Simulation summary

Sc$_2$GaN$_3$ in P-3m1, Si atom occupying a Ga lattice site, 1 out of 4 by PBE+D2 -> computed largest energy gap near the Fermi level 0.557 eV, computed E$_{gap}$ (HOMO-LUMO) 0.000 eV
Sc$_3$AlN$_4$ in P4/mmm by HSEsol -> computed largest energy gap near the Fermi level 1.019 eV, computed E$_{gap}$ (HOMO-LUMO) 1.019 eV
Ga$_3$AlN$_4$ in P3m1, Ge atom occupying an Al lattice site, 1 out of 4 by rev-vdW-DF2 -> computed largest energy gap near the Fermi level 1.879 eV, computed E$_{gap}$ (HOMO-LUMO) 0.000 eV; vs experiment: Al0.25Ga0.75N (alloy): optical gap = 4.2 eV (film, nanostructure, 10 K, approximate absorption edge, waveguide layer in GaN quantum dot heterostructure, photoluminescence excitation)
paraelectric SbSI, neutral S-site vacancy, 24 atoms per supercell by HSE06@PBE -> computed largest energy gap near the Fermi level 2.098 eV, computed E$_{gap}$ (HOMO-LUMO) 2.098 eV; vs experiment: undoped SbSI (paraelectric, Pnma): optical gap = 1.95 eV (300 K, optical absorption edge)
GaAs, Sb atom occupying an As lattice site, 1 out of 16 by HSE06@PBE -> computed largest energy gap near the Fermi level 1.123 eV, computed E$_{gap}$ (HOMO-LUMO) 1.123 eV; vs experiment: undoped GaAs (cubic, F-43m): band gap = 1.4 eV (298 K)
Ta$_3$VO$_{10}$ in Pm, Cl atom occupying an O lattice site (site 3 of 10), 5% Cl doping by HSE06 hybrid DFT (remark: doubtful) -> computed largest energy gap near the Fermi level 2.302 eV
ScInN$_2$ in Pmn2$_1$ by PBE0+D3(BJ) -> computed largest energy gap near the Fermi level 3.179 eV, computed E$_{gap}$ (HOMO-LUMO) 3.179 eV
Mg$_3$Zn$_3$S$_5$Se in P3m1, Hg atom occupying a Zn lattice site (site 3 of 3), 1 out of 9 by HSE06 hybrid DFT -> computed largest energy gap near the Fermi level 2.548 eV, computed E$_{gap}$ (HOMO-LUMO) 2.548 eV
PbZnS$_2$ in P6$_3$mc, neutral Pb-site vacancy, 32 atoms per supercell by PBEsol0 (remark: doubtful: the moment doesn't fit the electron count, so bands are partly filled on this k-mesh) -> computed largest energy gap near the Fermi level 1.399 eV, computed E$_{gap}$ (HOMO-LUMO) 0.000 eV, net spin magnetic moment per cell 1.5 Bohr magnetons, largest local magnetic moment (spin contribution) 0.170 Bohr magnetons
MoSSe in P6$_3$mc, P atom occupying a S lattice site, 1 out of 8 by PBE+D3(BJ) -> computed largest energy gap near the Fermi level 0.303 eV, computed E$_{gap}$ (HOMO-LUMO) 0.000 eV; vs experiment: MoSSe (P3m1): optical gap = 1.78 eV (film, 1 layer, 0 K, photoluminescence of the neutral exciton)
ordered In0.25Ga0.25Al0.5P in R3m by HSE03 -> computed largest energy gap near the Fermi level 1.783 eV, computed E$_{gap}$ (HOMO-LUMO) 1.783 eV
GeSi$_2$ in P-3m1 by HSEsol -> computed largest energy gap near the Fermi level 0.940 eV, computed E$_{gap}$ (HOMO-LUMO) 0.940 eV
GeSiN$_2$O in Cm, (100) biaxial strain ε$_∥$ = -2.25%, ordered-cell indexing by HSE06@PBE -> computed largest energy gap near the Fermi level 5.504 eV, computed E$_{gap}$ (HOMO-LUMO) 5.504 eV
vacancy-ordered double perovskite rubidium hexachloroplatinate(IV), neutral Pt vacancy (V_Pt), 36-atom simulation cell by HSE06@PBE -> computed largest energy gap near the Fermi level 2.194 eV, computed E$_{gap}$ (HOMO-LUMO) 2.194 eV
quartz-type GeO$_2$, Ga atom occupying a Ge lattice site, 16.7% Ga doping by HSE06 hybrid DFT (remark: doubtful: the result may owe much to the strain of another method's geometry) -> computed largest energy gap near the Fermi level 3.110 eV, computed E$_{gap}$ (HOMO-LUMO) 1.664 eV, largest local magnetic moment (spin contribution) 0.414 Bohr magnetons; vs experiment: undoped GeO2 (hexagonal, quartz type, P3121): band gap = 6.6 eV
GaAlPAs in R3m, Fe atom occupying a Ga lattice site, 1 out of 7 by r2SCAN meta-GGA -> computed largest energy gap near the Fermi level 0.473 eV, computed E$_{gap}$ (HOMO-LUMO) 0.473 eV